orthorhombic Na$_{2}$W$_{2}$O$_{7}$ (Cmc2$_{1}$) by r2SCAN shifted to the HSE06 gap → refractive index n$_{a}$ at 589 nm 2.17, refractive index n$_{b}$ at 589 nm 2.15, refractive index for 589 nm light polarised parallel to the c-axis 2.22
orthorhombic KHgSbTe$_{3}$ (Cmc2$_{1}$), 121Sb Mössbauer parameters by r2SCAN+rVV10 → Sb Mössbauer isomer shift with respect to InSb -6.50 mm/s, signed quadrupole coupling constant (QCC) of Sb 0.54 mm/s, electric field gradient V$_{zz}$ at Sb -1.22 ×10²¹ V/m², EFG asymmetry (Sb) 0.30
orthorhombic CdTe (Pnma) by r2SCAN+rVV10 → DOS effective mass m$_{d}$* of the conduction band 0.46 mₑ, N$_{C}$ (300 K) 7.8e+18 per cm³, energy separation to the next conduction band 0.46 eV, effective hole mass 0.42 mₑ, hole density-of-states effective mass 0.61 mₑ, effective density of states at the valence band edge at room temperature 1.2e+19 per cm³ [observed: CdTe (F-43m): hole mass 0.72 mₑ (of the heavy hole)]
monoclinic Na$_{2}$CeSc$_{2}$Se$_{6}$ (C2/m) by r2SCAN+rVV10 shifted to the HSE06 gap → refractive index along c* at a wavelength of 589 nm 2.52, refractive index n$_{b}$ at 589 nm 3.08, refractive index n$_{a}$ at 589 nm 3.09
tetragonal Sc$_{5}$CoGa$_{4}$ (P4/mmm) by r²SCAN (remark: metallic, and in good metals electrons carry most of the heat) → bulk-to-shear modulus ratio 2.37, longitudinal speed of sound 5.13 km s⁻¹, transverse sound velocity 2.67 km s⁻¹, Debye velocity 2.99 km s⁻¹, Debye temperature 339 K, theoretical minimum κ$_{L}$ 0.85 W m-1 K-1
C6H8AgN3O2 (P21) by r2SCAN+rVV10 → silver 4d occupation number per atom 9.8, occupied Ag 4d band center relative to the valence band maximum -2.09 eV, carbon 2p occupation number per atom 2.6, occupied C 2p band center relative to the valence band maximum -5.39 eV, oxygen 2p occupation number per atom 4.8, occupied O 2p band center relative to the valence band maximum -2.90 eV
rhombohedral Cs$_{8}$I$_{4}$Cl$_{3}$F (R$\bar{3}$m) by r2SCAN+rVV10 → fluorine 2p occupation number per atom 5.9, occupied F 2p band center relative to the valence band maximum -1.57 eV
Fr2RbInF6 (Fm-3m) by r²SCAN → energy separation between the two highest valence bands 0.00 eV
orthorhombic BiMnO$_{3}$ (Pnma) by r2SCAN+U → electric field gradient V$_{zz}$ at Bi -12.4 ×10²¹ V/m², EFG asymmetry (Bi) 0.34, unsigned quadrupole coupling constant (QCC) of Bi 126 MHz, highest nuclear quadrupole resonance frequency of bismuth 20.8 MHz, electric field gradient V$_{zz}$ at Mn -1.29 ×10²¹ V/m², EFG asymmetry (Mn) 0.73
orthorhombic SrCuGe (Imm2) by r²SCAN → unscreened plasma energy of the conduction electrons 2.99 eV, smallest principal Drude plasma energy ħω_p 2.57 eV, energy of the lowest plasmon mode 12.93 eV, solar-weighted absorptance of an optically thick sample 54 %, visible transmittance T$_{vis}$ at a film thickness of 10 nm 25 %, spectral width of the indefinite-permittivity range 0.00 eV
hexagonal Ce$_{2}$ThSi$_{6}$ (P6/mmm) by r²SCAN → Ce 5d contribution to N(E$_{F}$) in states per eV per Ce atom 0.36, Ce 4f contribution to N(E$_{F}$) in states per eV per Ce atom 1.50, Th 6d contribution to N(E$_{F}$) in states per eV per Th atom 0.35, Th 5f contribution to N(E$_{F}$) in states per eV per Th atom 0.32, Si 3p contribution to N(E$_{F}$) in states per eV per Si atom 0.17
rhombohedral AgScTe$_{2}$ (R$\bar{3}$m) by r2SCAN+rVV10 → tellurium 5p occupation number per atom 4.8, occupied Te 5p band center relative to the valence band maximum -2.90 eV
Cu3Pd13S7 (R3m) by r²SCAN → Cu 3d contribution to N(E$_{F}$) in states per eV per Cu atom 0.062, Pd 4d contribution to N(E$_{F}$) in states per eV per Pd atom 0.19, S 3p contribution to N(E$_{F}$) in states per eV per S atom 0.22
monoclinic CsAcSiSe$_{4}$ (P2$_{1}$/m) by r2SCAN+rVV10 → E$_{f}$ -1.56 eV per atom
HfPtGe (Pnma) by r²SCAN → worst-axis ρ$_{0λ}$ 272 ×10⁻¹⁶ Ω m²
trigonal BaSrAu$_{2}$As$_{2}$ (P$\bar{3}$m1) by r2SCAN+rVV10 → Ba 5d contribution to N(E$_{F}$) in states per eV per Ba atom 0.014, Sr 4d contribution to N(E$_{F}$) in states per eV per Sr atom 0.009, Au 5d contribution to N(E$_{F}$) in states per eV per Au atom 0.017, As 4s contribution to N(E$_{F}$) in states per eV per As atom 0.003, As 4p contribution to N(E$_{F}$) in states per eV per As atom 0.053
monoclinic Ba$_{2}$CaAl$_{2}$Sb$_{4}$ (C2/m) by r2SCAN+rVV10 → elastic constant C$_{44}$ 21.3 GPa, elastic constant C$_{55}$ 21.2 GPa, elastic constant C$_{66}$ 22.2 GPa, elastic constant C$_{15}$ 1.5 GPa, elastic constant C$_{25}$ -1.7 GPa, elastic constant C$_{35}$ 3.8 GPa
tetragonal Ce$_{2}$Hf$_{2}$O$_{5}$Se$_{2}$ (I4/mmm) by r²SCAN → minimum Hf–O interatomic distance 1.93 Å, minimum Ce–O interatomic distance 2.58 Å, minimum Ce–Se interatomic distance 3.02 Å
monoclinic PtIn$_{2}$ (C2/m) by r²SCAN → E$_{f}$ -0.50 eV per atom
tetragonal BaRhGe (P4/nmm) by r2SCAN+rVV10 → imaginary part of the dielectric constant due to interband transitions at 0.5 eV 15, imaginary part of the dielectric constant due to interband transitions at 0.75 eV 22, imaginary part of the dielectric constant due to interband transitions at 1 eV 24, imaginary part of the dielectric constant due to interband transitions at 1.25 eV 23, imaginary part of the dielectric constant due to interband transitions at 1.5 eV 18, imaginary part of the dielectric constant due to interband transitions at 2 eV 9.1
orthorhombic Ca$_{3}$Cu$_{4}$Si$_{4}$ (Immm) by r²SCAN (remark: metallic, and in good metals electrons carry most of the heat) → bulk-to-shear modulus ratio 1.59, longitudinal speed of sound 6.07 km s⁻¹, transverse sound velocity 3.55 km s⁻¹, Debye velocity 3.94 km s⁻¹, Debye temperature 454 K, theoretical minimum κ$_{L}$ 1.1 W m-1 K-1
monoclinic Sr$_{2}$ZnUO$_{6}$ (P2$_{1}$/c) by r²SCAN → DOS effective mass m$_{d}$* of the conduction band 43 mₑ, N$_{C}$ (300 K) 7.1e+21 per cm³, energy separation to the next conduction band 0.00 eV, effective hole mass 1.6 mₑ, hole density-of-states effective mass 5.1 mₑ, effective density of states at the valence band edge at room temperature 2.9e+20 per cm³
orthorhombic CaAcAsH$_{2}$ (Cmcm) by r²SCAN → DOS effective mass m$_{d}$* of the conduction band 0.57 mₑ, N$_{C}$ (300 K) 1.1e+19 per cm³, energy separation to the next conduction band 0.55 eV, effective hole mass 0.29 mₑ, hole density-of-states effective mass 0.41 mₑ, effective density of states at the valence band edge at room temperature 6.6e+18 per cm³
monoclinic Ca$_{4}$Pt$_{4}$Si$_{3}$ (C2/c) by r²SCAN → calculated electronic band gap E$_{g}$ with SOC included 0.00 eV